Calculated properties

orthorhombic C2 N2 Nb1 W3 [#25] was studied in PET-MAD-S 1.6 (machine-learned potential), where its VRH shear modulus G equals 183.0 GPa and its E_VRH equals 456.1 GPa.
tetragonal Ba2 Hf3 O9 Sr1 [#123] was studied in MACE-MPA-0 (machine-learned potential), where its VRH shear modulus G equals 97.21 GPa, its E_VRH equals 242.7 GPa, its C11 equals 311.4 GPa, its C12 equals 87.04 GPa, its C13 equals 85.21 GPa and its C33 equals 310.0 GPa.
BaLaSi4 [P2/m] was studied in PET-OMAD-S (machine-learned potential), where its VRH shear modulus G equals 22.22 GPa, its E_VRH equals 60.06 GPa, its Poisson's ratio from the Hill-averaged bulk and shear moduli equals 0.352, its longitudinal wave speed c_L in a polycrystal equals 4.498 km/s, its polycrystalline shear wave velocity equals 2.152 km/s and its θ_D^el equals 255.5 K.
Within PET-OMat-S (machine-learned potential), AlB2-type WB2 [P6/mmm] is found to have a VRH shear modulus G of 113.4 GPa, an E_VRH of 297.9 GPa, a C11 of 520.6 GPa, a C12 of 132.0 GPa, a C13 of 226.6 GPa and a C33 of 267.6 GPa.
orthorhombic Au1 Fe1 Ni2 [#51] was studied in EAM (force field), where its VRH shear modulus G equals 36.18 GPa, its E_VRH equals 99.32 GPa, its Poisson's ratio from the Hill-averaged bulk and shear moduli equals 0.373, its longitudinal wave speed c_L in a polycrystal equals 3.828 km/s, its polycrystalline shear wave velocity equals 1.724 km/s and its θ_D^el equals 248.6 K.
Within GGA-PBE, cubic RbF (rubidium fluoride) [#216] is found to have a VRH shear modulus G of 2.86 GPa, an E_VRH of 8.15 GPa, a relative energy (rocksalt phase = 0) of 73.35 meV/atom and a Poisson's ratio from the Hill-averaged bulk and shear moduli of 0.423. When RbF (Fm-3m) is measured, the Poisson's ratio is 0.276 (298.15 K). When RbF (NaCl structure, Fm-3m) is measured, the Young's modulus is 33.35 GPa (polycrystal, 298 K, Voigt-Reuss-Hill average of single-crystal constants, from single-crystal elastic constants). When RbF (rocksalt, Fm-3m) is measured, the shear modulus is 13 GPa.
Co4NiSi10 [I4/mmm] was studied in PET-OMat-S (machine-learned potential), where its VRH shear modulus G equals 65.84 GPa, its E_VRH equals 174.5 GPa, its C11 equals 259.7 GPa, its C12 equals 105.3 GPa, its C13 equals 134.7 GPa and its C33 equals 225.4 GPa.
Within PBEsol+U, tetragonal Ba2 O6 Sn1 Zr1 [#123] is found to have a VRH shear modulus G of 96.87 GPa, an E_VRH of 241.3 GPa, a C11 of 301.6 GPa, a C12 of 83.08 GPa and a C13 of 85.75 GPa.
Sn4SSeTe2 [C2/m] was studied in PET-OMAD-S (machine-learned potential), where its VRH shear modulus G equals 21.86 GPa, its E_VRH equals 57.03 GPa, its Poisson's ratio from the Hill-averaged bulk and shear moduli equals 0.304, its longitudinal wave speed c_L in a polycrystal equals 3.520 km/s, its polycrystalline shear wave velocity equals 1.867 km/s and its θ_D^el equals 205.0 K.
Within MACE-MPA-0 (machine-learned potential), cubic barium titanate (P = 3 GPa) is found to have a VRH shear modulus G of 111.2 GPa, an E_VRH of 278.2 GPa, a C11 of 309.3 GPa, a C12 of 124.2 GPa and a C44 of 125.8 GPa. Measurements on BaTiO3 (cubic, Pm-3m) at ambient pressure find a Young's modulus of 120 GPa (ceramic, above Tc), a C11 of 214 GPa, a C12 of 140 GPa and a C44 of 108 GPa (single crystal, paraelectric phase). Measurements on BaTiO3 (tetragonal, P4mm) at ambient pressure find a shear modulus of 67 GPa (293 K, polycrystal average from single-crystal data).
cubic gallium arsenide was studied in Tersoff (force field), where its VRH shear modulus G equals 38.61 GPa, its E_VRH equals 98.58 GPa, its C11 equals 123.9 GPa, its C12 equals 48.32 GPa, its C44 equals 39.18 GPa and its Poisson's ratio from the Hill-averaged bulk and shear moduli equals 0.277. In experiments on it, the shear modulus is 46.6 GPa, the Young's modulus is 117 GPa, the C11 is 118.8 GPa (single crystal, 300 K), the C12 is 53.72 GPa (β-ZnS type, single crystal, 298 K), the C44 is 59.4 GPa (zinc blende) and the Poisson's ratio is 0.23.
orthorhombic Ga1 Nb1 O2 Se2 [#65] was studied in CHGNet 0.3.0 (machine-learned potential), where its VRH shear modulus G equals 24.80 GPa, its E_VRH equals 67.67 GPa, its Poisson's ratio from the Hill-averaged bulk and shear moduli equals 0.364, its longitudinal wave speed c_L in a polycrystal equals 4.488 km/s, its polycrystalline shear wave velocity equals 2.073 km/s and its θ_D^el equals 270.9 K.
Within GFN1-xTB (tight binding), In3P2As [Imm2] is found to have a VRH shear modulus G of 20.51 GPa, an E_VRH of 55.44 GPa, a Poisson's ratio from the Hill-averaged bulk and shear moduli of 0.352, a Vickers hardness H_V from an empirical formula of 3.096 GPa, a longitudinal wave speed c_L in a polycrystal of 4.264 km/s and a polycrystalline shear wave velocity of 2.039 km/s.
Heusler MnCo2Ge (constrained to the MnCo2Si lattice) was studied in PET-OMat-S (machine-learned potential), where its VRH shear modulus G equals 99.41 GPa, its E_VRH equals 263.5 GPa, its C11 equals 316.9 GPa, its C12 equals 218.6 GPa, its C44 equals 158.7 GPa and its Poisson's ratio from the Hill-averaged bulk and shear moduli equals 0.325.
InGaAsP [Pmm2] was studied in GGA-PBEsol, where its VRH shear modulus G equals 36.44 GPa, its E_VRH equals 92.66 GPa, its Poisson's ratio from the Hill-averaged bulk and shear moduli equals 0.271, its Vickers hardness H_V from an empirical formula equals 5.503 GPa and its longitudinal wave speed c_L in a polycrystal equals 4.803 km/s.
Within PBE+D3(BJ), chloromagnesite (magnesium chloride) is found to have a VRH shear modulus G of 13.02 GPa, an E_VRH of 32.78 GPa, a C11 of 72.99 GPa, a C12 of 18.58 GPa and a C13 of 7.58 GPa.
Within SevenNet-l3i5 (machine-learned potential), tetragonal Fe1 La2 Mn1 Si2 [#115] is found to have a VRH shear modulus G of 27.32 GPa, an E_VRH of 71.25 GPa, a C11 of 117.0 GPa, a C12 of 32.66 GPa, a C13 of 44.95 GPa and a C33 of 74.39 GPa.
w-indium nitride was studied in GGA-PBE (remark: doubtful), where its VRH shear modulus G equals 51.61 GPa, its E_VRH equals 135.7 GPa, its C11 equals 197.4 GPa, its C12 equals 94.81 GPa, its C13 equals 76.33 GPa and its C33 equals 206.4 GPa. In experiments on it, the C12 is 104 GPa (wurtzite, 300 K). In experiments on InN (P63mc), the C11 is 225 GPa (film, grazing-incidence inelastic x-ray scattering), the C13 is 108 GPa (film, grazing-incidence inelastic x-ray scattering) and the C33 is 265 GPa (film, grazing-incidence inelastic x-ray scattering).
Within PET-MAD-S 1.6 (machine-learned potential), monoclinic N6 Nb1 Zr5 [#12] is found to have a VRH shear modulus G of 115.2 GPa, an E_VRH of 293.6 GPa, a Poisson's ratio from the Hill-averaged bulk and shear moduli of 0.274, a longitudinal wave speed c_L in a polycrystal of 7.113 km/s, a polycrystalline shear wave velocity of 3.966 km/s and a θ_D^el of 574.9 K.
Within SevenNet-l3i5 (machine-learned potential), zinc-blende SiGe [F-43m] is found to have a VRH shear modulus G of 39.86 GPa, an E_VRH of 102.4 GPa, a C11 of 122.8 GPa, a C12 of 57.33 GPa, a C44 of 45.49 GPa and a Poisson's ratio from the Hill-averaged bulk and shear moduli of 0.284.
Within PET-OMAD-S (machine-learned potential), hexagonal TaN (tantalum nitride) [#194] is found to have a VRH shear modulus G of 196.8 GPa, an E_VRH of 488.8 GPa, a C11 of 524.7 GPa, a C12 of 202.6 GPa, a C13 of 175.0 GPa and a C33 of 701.2 GPa. Experiment gives TaN (ε, P-62m) a Young's modulus of 575.65 GPa (293 K).
orthorhombic In3 P2 Sb1 [#44] was studied in PBE+D3(BJ), where its VRH shear modulus G equals 26.36 GPa, its E_VRH equals 68.26 GPa, its Poisson's ratio from the Hill-averaged bulk and shear moduli equals 0.295, its Vickers hardness H_V from an empirical formula equals 3.980 GPa, its longitudinal wave speed c_L in a polycrystal equals 4.214 km/s and its polycrystalline shear wave velocity equals 2.273 km/s.
trigonal Al2 C1 Ge1 Mg1 [#156] was studied in PET-OMAD-S (machine-learned potential), where its VRH shear modulus G equals 18.78 GPa, its E_VRH equals 52.66 GPa, its C11 equals 129.6 GPa, its C12 equals 109.9 GPa, its C13 equals 53.63 GPa and its C33 equals 125.2 GPa.
trigonal Al2 C4 Ti3 V3 [#156] was studied in SevenNet-l3i5 (machine-learned potential), where its VRH shear modulus G equals 79.86 GPa, its E_VRH equals 205.1 GPa, its C11 equals 288.3 GPa, its C12 equals 109.9 GPa, its C13 equals 98.64 GPa and its C33 equals 239.5 GPa.